Computed values

Within HSEsol, CdSnGeAsP [#1] is found to have a mass per unit volume of 5.84 g/cc.
Ca2MnTiO6 [#14] was studied in r2SCAN+U, where its bulk modulus B_0 equals 194 GPa.
Within DFT (r2SCAN), Ti2PdC [P63/mmc] is found to have a magnetic moment per atom of 0.00 Bohr magnetons per atom.
Within hybrid DFT (HSE06), Sc2WO6 [#136] is found to have a formation energy per atom of -3.04 eV per atom.
Within r2SCAN+U, GaCrSbO6 [#102] is found to have a computed band gap of 0.84 eV.
Sr5Nb3O13 [P63/m] was studied in r2SCAN, with HSE06's ε∞, where its ω_max(Γ) with LO–TO splitting equals 855 cm^-1.
Sc3MgIn [Cmcm] was studied in DFT (r2SCAN), where its atomic volume equals 23.0 Å^3/atom.
Within r2SCAN's bands with HSE06's correction to the gap (with spin-orbit coupling), KSnSb [#186] (temperature: 600, doping: 19) is found to have a computed band gap with SOC (negative for band overlap) of 0.66 eV.
In the lab, CdIn2Te4 (I-4) shows a thermal conductivity of 1.2 W/(m K) (300 K). Within r2SCAN+rVV10, defect chalcopyrite CdIn2Te4 is found to have a κ_lat along the a axis at 300 K from the phonon Boltzmann equation in r2SCAN of 2.57 W/m-K, a b-axis lattice thermal conductivity at 300 K from the Boltzmann transport equation with r2SCAN of 2.57 W/m-K, a c-axis lattice thermal conductivity at 300 K from the Boltzmann transport equation with r2SCAN of 2.84 W/m-K, a Λ at κ_cum/κ_L = 0.5 (r2SCAN phonon BTE, 300 K) of 54.7 nm, a direction-averaged phonon thermal conductivity of the isotopically pure crystal at 300 K from the Boltzmann transport equation with r2SCAN of 2.69 W/m-K and a 4ph scattering rate Γ_4ph normalised by the total rate for heat-carrying modes at 300 K (BTE with r2SCAN force constants) of 13.2 %.
Within derived from AMSET without the carriers' screening of phonons (r2SCAN's bands fitted to HSE06's, with spin-orbit coupling), and from the phonons' Boltzmann equation (r2SCAN+rVV10), Mg2SeS [R-3m] (temperature: 900, bands: hse06, carriers: electrons, doping: 19) is found to have a figure of merit zT at 900 K and optimal electron doping, with κ_l scaled from its 300 K value of 0.337.
Within G0W0 with the Bethe-Salpeter equation (from r2SCAN), Li2SiO3 [#36] is found to have an energy of the lowest-lying direct excitonic state at the G₀W₀+BSE level of 8.12 eV and a computed exciton binding energy included in the optical gap of 1.22 eV.
LuCo3Be2 [P6/mmm] was studied in r2SCAN, from the optical spectrum, where its Drude plasma frequency equals 4.83 eV.
Ba3Ta2O8 [R-3m] was studied in r2SCAN with the gap of HSE06, with independent particles, where its maximum principal long-wavelength index of refraction equals 1.89 and its WDD single-effective-oscillator energy E_o equals 10.4 eV.
Within DFT (r2SCAN), SrNb7O9 [P4/mmm] is found to have a magnetic moment per atom of 0.00 Bohr magnetons per atom.
kesterite-type Cu2ZnSiS4 was studied in phonons at Γ and the response to a field (r2SCAN+rVV10), where its static dielectric constant used in AMSET equals 8.9 and its effective polar phonon energy equals 41 meV.
Experimentally, Ti5Ge3 (P63/mcm) has a formation enthalpy of -558.4 kJ/mol, or -0.7234 eV/atom (powder, 298 K, Knudsen effusion mass spectrometry). Ti5Ge3 [P63/mcm] was studied in DFT (r2SCAN), where its formation energy per atom equals -0.75 eV per atom.
Within Boltzmann equation in r2SCAN+rVV10, with Pb's mass set to 118.7, CaPb2O3 [Pnma] (temperature: 300, mass of: Pb, mass: 118.7) is found to have a wave-like tunneling fraction of the lattice thermal conductivity at 300 K from the Boltzmann transport equation in r2SCAN with the mass of one element altered of 4.16 %, a four-phonon scattering fraction for heat-carrying modes at 300 K from the Boltzmann transport equation with r2SCAN and an altered atomic mass for one element of 9.0 %, a κ-weighted median phonon MFP at 300 K with mass substitution on one element (Boltzmann transport, r2SCAN meta-GGA) of 50.5 nm, an a-axis lattice thermal conductivity κ_lat at 300 K with mass substitution on one element (r2SCAN, phonon BTE) of 7.28 W/m-K, a phonon thermal conductivity along the b axis at T = 300 K from r²SCAN Boltzmann transport calculations with the mass of one atomic species modified of 1.63 W/m-K and a lattice thermal conductivity along the c axis at 300 K (BTE, r2SCAN, one element's mass modified) of 4.43 W/m-K.
AcGe3 [#194] was studied in DFT (r2SCAN), where its bulk modulus B_0 equals 66 GPa.
Within Meep, on r2SCAN, Fe7Co2 [P-3m1] is found to have an extinction ratio of the wire-grid polariser at a wavelength of 248 nm of 22.1 dB and a transmission of the wire grid at 248 nm of 52 %.
Within r2SCAN+rVV10, Mg2HgZn2Se5 [#5] is found to have a modulus of rigidity (G) of 20 GPa and a Young's modulus of 54 GPa.
Within DFT (r2SCAN), TiVS3 [#11] is found to have a mean absorption cross section per unit volume of a small sphere in water at wavelengths from 400 to 700 nm of 11.5 μm² per μm³.
Within vdW-DF-cx, Ca3CuON2 [#123] is found to have an atomic volume of 14.6 Å^3/atom.
Fe4AlGe [#156] was studied in DFT (r2SCAN), where its mass per unit volume equals 7.29 g/cc, its decomposition energy ΔE_d (compound minus competing phases) equals 100 meV per atom, its cohesive energy per atom equals 4.40 eV per atom and its density of states at the Fermi level equals 0.84 per eV per atom.
Within DFT (r2SCAN), a Ba3Ag3Zn(021) slab [#63] is found to have an electron work function of 2.31 eV.